Calculated properties

formula  symmetry  system  functional  remark  result  experiment
AlGaP2  P3m1  (11-20) surface, 7.8 Å film  LAK  -  electron affinity χ 3.74 eV  -
MoSeTe  #164  2D sheet, 1 layer  DFT (PBE)  -  calculated band-gap energy 1.30 eV  -
(0 0 1)-oriented m-ZrO$_{2}$ surface  -  10.4 Å film  DFT (PBE)  -  electron affinity χ 3.42 eV  ZrO2 (phase not stated): electron affinity = 2.4 eV
Y$_{2}$ScGaN$_{4}$  #8  -  HSE06 hybrid DFT  -  calculated band-gap energy 1.79 eV  -
Hf$_{2}$S$_{3}$Se  #8  -  HSE06 hybrid DFT  -  calculated band-gap energy 1.41 eV  -
ZrSe2  -  sheet  DFT (PBEsol)  -  cell parameter a 3.740 angstrom; mean distance to the closest neighbouring atom 2.674 angstrom; vertical height h between the lowest and highest atoms 3.155 angstrom; average distance from Se to its 3 nearest neighbors 2.674 angstrom  -
SnSi$_{2}$Ge$_{2}$  #8  -  r2SCAN meta-GGA  -  volume per atom 23.8 A^3/atom  -
L12 TiCo$_{3}$  -  -  DFT (PBEsol)  -  volume per atom 11.2 A^3/atom  volume = 11.38 Å³/atom (diffraction)
(11$\bar{2}$0)-oriented Ge$_{3}$Si surface  #156  7.9 Å film, hydrogen-capped  HSE06 hybrid DFT  -  calculated E$_{g}$ (direct) 2.500 eV  -
Ni$_{8}$CO  #123  neutral B interstitial defect (B$_\text{i}$), 40-atom cell, from the pure elements  r2SCAN meta-GGA  doubtful: it includes the strain energy of another functional's geometry  formation energy E$_{f}$ -0.27 eV  -
Ni$_{3}$Fe  #59  -  DFT (PBEsol)  -  magnetic moment per atom 1.12 μB/atom  Ni3Fe (Cu3Au type, Pm-3m): saturation moment per atom = 1.2 μB (0 K, ordered state)
Mn₃AgN  C222  Co incorporated on the Mn sublattice (Co_Mn) (site 2 of 2), 1 of 18 replaced  r2SCAN meta-GGA  doubtful  density of states N(E) averaged over approximately E$_{F}$ ± 0.4 eV 0.457 states/eV per atom; electron spin polarization in an energy window around E$_{F}$ -1.84 %; total magnetic moment per cell 3.977 μB; highest spin magnetic moment among all atomic sites 3.092 μB  -